NpCl3 (P6_3/m)
functional: r²SCAN
volume per atom: 25.6 Å³/atom
expt.: volume = 25.36 Å³/atom (diffraction)

In4BP5 (I-4m2)
functional: GFN1-xTB (tight binding)
volume per atom: 23.5 Å³/atom